First-principles data

Ga2AlP2As (space group P3m1) by GW (G0W0 from PBE) → calculated band gap Eg 1.71 eV
ScPbSe2I (space group I-4m2), on the lattice of ScSnSe2I by HSEsol → calculated band gap Eg 1.53 eV
NiI2 (space group R-3m), at 3 GPa by rev-vdW-DF2 → calculated band gap Eg 0.00 eV; vs experiment: NiI2 (R-3m): optical gap 1.58 eV (assuming an indirect gap, at 7 K, from a Tauc plot of photocurrent, on a thick exfoliated flake)
ZnGaS2Cl (space group P2/m), at 3 GPa by hybrid DFT (HSE06) → calculated band gap Eg 1.88 eV